Compound & Symmetry & Case & Theory & Remark & Result & measured \\
\hline
Fe10SiGe & C2/m & - & DFT (PBEsol) & - & formation energy per atom -0.18 eV atom⁻¹ & - \\
HgSSeZn & Cm & - & PET-OMat-S (machine-learned potential) & - & cell volume per atom 25.1 Å³ per atom & - \\
La2O2Sr2Te3 & C2/m & - & HISS & - & calculated Eg^dir 2.360 eV; harmonic mean of the directional hole effective masses 0.382 m_e & - \\
Al2LaY & P4/mmm & - & HISS & - & lowest zone-centre optic mode frequency (negative when imaginary) 99.06 1/cm & - \\
AuNNb3 & Pm-3m & - & rMS-RPBEl & - & cell volume per atom 15.2 Å³ per atom & - \\
O2Ti(B) & - & - & hybrid DFT (HSE06) & doubtful: it includes the strain energy of another functional's geometry & formation energy per atom -3.22 eV atom⁻¹ & TiO2 (phase not stated): formation enthalpy = -944.7 kJ/mol (298 K) \\
Ag2AsF5O & Imm2 & - & SG4 & - & electron effective mass 0.53 m_e & - \\
Ag2InLaO4 & P-3m1 & - & hybrid DFT (HSE06) & - & lowest zone-centre optic mode frequency (negative when imaginary) 26.85 1/cm & - \\
CrB-type NbB & Cmcm & - & DFT (PBEsol) & - & cell volume per atom 11.2 Å³ per atom & volume = 11.39 Å³/atom (diffraction) \\
Ni5Pb & R32 & - & DFT (PBEsol) & - & lowest zone-centre optic mode frequency (negative when imaginary) 87.62 1/cm & - \\
AgCaPSr & F-43m & - & GW (G₀W₀@r2SCAN) & - & calculated electronic band gap 0.38 eV & - \\
BiNbO4 & Cmc21 & ε_biax = +1% in the (001) plane & DFT (r2SCAN) & - & cell volume per atom 14.1 Å³ per atom & unstrained BiNbO4 (P-1): volume = 13.55 Å³/atom (diffraction) \\
Ba2LaZrO6 & C2/m & - & SCAN+rVV10 & - & DOS within ~0.2 eV of EF 1.012 states/eV per atom & - \\
BeCdTe4Zn2 & Cm & - & DFT (r2SCAN) & - & harmonic mean of the directional hole effective masses 0.283 m_e; excess enthalpy over a mechanical mixture of Cm BeZnTe2 and Cm CdZnTe2 24.32 meV atom⁻¹ & - \\
AgCsH2I4 & I422 & - & MS0 & - & calculated electronic band gap 1.32 eV & - \\
MoSi2-type AlAu2 & I4/mmm & - & DFT (PBEsol) & - & cell volume per atom 16.1 Å³ per atom & - \\